1. face-centered cubic Ag, at p = 6 GPa: PBEsol mean atomic volume 15.9 A^3/atom [experiment: Ag (Fm-3m) at ambient pressure: volume 16.87 Å³/atom (diffraction)]
2. Al₄Cu (I4/mmm): PBE+rVV10L mean atomic volume 15.2 A^3/atom
3. NNbTi (P3m1): PBEsol mean atomic volume 12.7 A^3/atom
4. NbW (Pm3̄m): r2SCAN mean atomic volume 16.8 A^3/atom
5. LiPt₇ (Fm3̄m): MACE-MPA-0 (machine-learned potential) mean atomic volume 15.1 A^3/atom [experiment: volume 14.41 Å³/atom (diffraction)]
6. AlBSb₂ (P4̄m2): PBEsol mean atomic volume 23.3 A^3/atom
7. zinc-blende BeSe, uniaxial strain ε = +1.2% along [110]: SCAN mean atomic volume 17.2 A^3/atom
8. GaInP₂ (P3m1): PBEsol+D3 mean atomic volume 22.8 A^3/atom
9. GeIrRuTi (P4mm): PBEsol mean atomic volume 14.2 A^3/atom
10. wurtzite MgSe (P6₃mc): MACE-MPA-0 (machine-learned potential) mean atomic volume 27.1 A^3/atom
11. Br₃Cu₄I (P4̄3m): GFN1-xTB (tight binding) mean atomic volume 25.8 A^3/atom
12. α-Ti (P63/mmc), +0.8% biaxial strain in the (0001) plane: PBEsol mean atomic volume 16.9 A^3/atom [experiment: unstrained Ti (P63/mmc): volume 17.66 Å³/atom (diffraction)]
13. HfTiC (R3m): rev-vdW-DF2 mean atomic volume 14.5 A^3/atom
14. BaCu₂Se₂ (I4/mmm): r2SCAN mean atomic volume 21.5 A^3/atom [experiment: volume 21.52 Å³/atom (diffraction)]
15. rock-salt TeZn: PBEsol mean atomic volume 22.6 A^3/atom [experiment: TeZn (F-43m): volume 28.08 Å³/atom (diffraction)]
16. perovskite-type BLuRh₃: PBE mean atomic volume 14.6 A^3/atom [experiment: volume 13.99 Å³/atom (diffraction)]